Computed values

TiNbRuAl2(110) surface (#107) (d_slab = 4.3 Å) was studied in LDA, where its work function equals 4.11 eV.
Within r2SCAN, ReSTe(001) surface (#216) (d_slab = 15.1 Å) is found to have a work function of 4.77 eV.
Within PBE, RhIrO4(010) surface (#65) (d_slab = 6.4 Å) is found to have a work function of 6.24 eV.
Within r2SCAN, Zr2Au(100) surface (#139) (d_slab = 6.6 Å) is found to have a work function of 3.44 eV.
Na2Au2PbGe(010) surface (#8) (d_slab = 4.6 Å) was studied in PBE, where its work function equals 3.42 eV.
Within r2SCAN, Heusler ScAu2In(110) surface (d_slab = 9.5 Å) is found to have a work function of 4.23 eV.
hexagonal-diamond germanium(0001) surface (13.4 Å thick hydrogen-passivated film) was studied in PBEsol, where its work function equals 4.20 eV.
MoFe2B4(001) surface (#71) (d_slab = 6.3 Å) was studied in PBEsol, where its work function equals 4.67 eV.
ordered NbW0.5Mo1.5(010) surface (#35) (d_slab = 9.0 Å) was studied in AM05, where its work function equals 4.50 eV.
Within PBE, a (001) film of HfTa2C3 (about 10 Å thick ({110} on the underlying cubic axes)) is found to have a work function of 4.29 eV.
The (110) surface of TaNbC2 (P4/mmm) (4.4 Å film) was studied in PBEsol, where its work function equals 3.54 eV.
Si4C3Ge(010) surface (#8) (d_slab = 4.8 Å) was studied in r2SCAN (remark: doubtful), where its work function equals 5.11 eV.
A (001) film of NiSi (about 11 Å thick, with Pd for the outermost Ni) was studied in PBEsol, where its work function equals 4.58 eV.
An atomically thin sheet of In2AsBi (#99) (thickness of 3 layers) was studied in LDA (remark: doubtful), where its work function equals 4.24 eV.
The (11-20) surface of HfNbC2 (P-6m2) (9.6 Å film) was studied in PBE, where its work function equals 3.73 eV.
The (110) surface of Zr2CN (P4/mmm) (9.2 Å film) was studied in r2SCAN, where its work function equals 2.89 eV.
NbMo(100) surface (#10) (d_slab = 3.7 Å) was studied in PBEsol, where its work function equals 3.88 eV.
Within PBE, PtNi2Cu2Al5(11-20) surface (#156) (d_slab = 6.0 Å) is found to have a work function of 4.42 eV.
rock-salt zirconium nitride(001) surface (#225) (d_slab = 9.1 Å) was studied in PBE, where its work function equals 2.19 eV. In experiments on ZrN (Fm-3m), the work function is 3.9 eV.
Within r2SCAN+SOC, W5Mo(010) surface (#65) (d_slab = 4.5 Å) is found to have a work function of 4.66 eV.
HfCoNiSi2(100) surface (#119) (d_slab = 3.7 Å) was studied in LDA, where its work function equals 4.41 eV.
CuAl3(111) surface (#221) (d_slab = 11.4 Å) was studied in PBEsol, where its work function equals 4.04 eV.
Within WC, W2Mo(001) surface (#139) (d_slab = 9.4 Å) is found to have a work function of 4.23 eV.
LaFeSi(100) surface (#129) (d_slab = 10.1 Å) was studied in r2SCAN+rVV10, where its work function equals 3.24 eV. In experiments on LaFeSi (P4/nmm), the work function is 3.2 eV (powder).